Computed values

DFT (PBEsol) predicts that Cs$_{4}$BaBr$_{6}$ [R$\bar{3}$c, #167] has a cell volume per atom of 41.1 Å^3/atom.

r2SCAN meta-GGA predicts that Au$_{2}$AgSn [P$\bar{6}$m2, #187] has a cell volume per atom of 21.8 Å^3/atom.

DFT (PBEsol) gives LuV [R$\bar{3}$m, #166] (remark: not the ground state) a cell volume per atom of 19.8 Å^3/atom.

DFT (PBE) gives β-tridymite silica (ε$_{biax}$ = -1% in the (11$\bar{2}$0) plane) a cell volume per atom of 17.4 Å^3/atom. Measurements on unstrained SiO2 (P63/mmc) find a volume of 15.23 Å³/atom (diffraction).

DFT (PBE) gives Ga$_{3}$As$_{2}$Sb [P3m1, #156] a cell volume per atom of 26.0 Å^3/atom.

DFT-LDA predicts that LiSn$_{2}$Si$_{4}$ [Amm2, #38] has a cell volume per atom of 20.1 Å^3/atom.

SevenNet-l3i5 (machine-learned potential) gives InGaAl2As2Sb2 [Pm] (-1.2% biaxial strain in the (001) plane) a cell volume per atom of 27.9 Å^3/atom.

PET-OMAD-S (machine-learned potential) gives ordered In$_{0.8}$Al$_{0.2}$As [Cm, #8] a cell volume per atom of 27.1 Å^3/atom.

PET-MAD-S 1.6 (machine-learned potential) gives ScRh$_{6}$C$_{2}$Se$_{2}$ [Pm, #6] (ε$_{biax}$ = +1% in the (010) plane) a cell volume per atom of 14.6 Å^3/atom.

RPBE gives wurtzite cadmium telluride [P6$_{3}$mc, #186] a cell volume per atom of 37.6 Å^3/atom. Experiment gives CdTe (F-43m) a volume of 34.01 Å³/atom (diffraction).

rigid-ion Morse (force field) gives ZrGeSi$_{2}$O$_{8}$ [I$\bar{4}$, #82] (ε$_{biax}$ = +0.75% in the (001) plane) a cell volume per atom of 9.9 Å^3/atom.

MACE-MPA-0 (machine-learned potential) predicts that BiTaSe$_{4}$ [Cmmm, #65] has a cell volume per atom of 28.4 Å^3/atom.

DFT (PBE) gives ordered AlAs$_{0.5}$Sb$_{0.5}$ [P$\bar{4}$m2, #115] a cell volume per atom of 26.7 Å^3/atom.

MACE-MPA-0 (machine-learned potential) gives ordered InP$_{0.6}$As$_{0.4}$ [I$\bar{4}$m2, #119] (uniaxial [100] strain of +1%) a cell volume per atom of 27.9 Å^3/atom.

SevenNet-l3i5 (machine-learned potential) gives ScBi$_{2}$FeO$_{6}$ [R3, #146] (ε$_{biax}$ = +3% in the (0001) plane) a cell volume per atom of 14.0 Å^3/atom.

DFT (PBEsol) gives TiZn [P-6m2] a cell volume per atom of 15.0 Å^3/atom.

DFT (PBEsol) predicts that TiS (titanium monosulfide) [P6$_{3}$/mmc, #194] (uniaxial [0001] strain of +1.6%) has a cell volume per atom of 14.4 Å^3/atom. When unstrained TiS (P63/mmc) is measured, the volume is 15.18 Å³/atom (diffraction).

MACE-MPA-0 (machine-learned potential) predicts that ordered Rb$_{0.5}$Li$_{0.5}$F [C2/c, #15] (uniaxial [100] strain of +0.8%) has a cell volume per atom of 17.0 Å^3/atom. In the lab, unstrained Rb0.5Li0.5F (C2/c) shows a volume of 15.92 Å³/atom (diffraction).

r2SCAN meta-GGA gives KTl$_{2}$AsO$_{4}$ [I$\bar{4}$2m, #121] a cell volume per atom of 19.6 Å^3/atom.

GFN1-xTB (tight binding) gives Nb$_{2}$Se$_{3}$ [P2$_{1}$/m, #11] (ε$_{biax}$ = -1.5% in the (001) plane) a cell volume per atom of 17.9 Å^3/atom. As measured, unstrained Nb2Se3 (P21/m) has a volume of 20.02 Å³/atom (diffraction).

r2SCAN meta-GGA predicts that α-vanadium pentoxide [Pmmn, #59] (ε$_{biax}$ = +3% in the (100) plane) has a cell volume per atom of 13.1 Å^3/atom. Experiment gives unstrained V2O5 (Pmmn) a volume of 12.91 Å³/atom (diffraction).

DFT (PBEsol) predicts that ordered Hf$_{0.5}$Zr$_{0.5}$O$_{2}$ [P$\bar{4}$m2, #115] (uniaxial [001] strain of +2.4%) has a cell volume per atom of 11.1 Å^3/atom.

PET-OMat-S (machine-learned potential) predicts that ordered NiSi$_{0.25}$Ge$_{0.75}$ [Pm, #6] (uniaxial [001] strain of -1%) has a cell volume per atom of 13.2 Å^3/atom.

PBE+U gives AgFeInF$_{6}$ [P321, #150] a cell volume per atom of 14.9 Å^3/atom.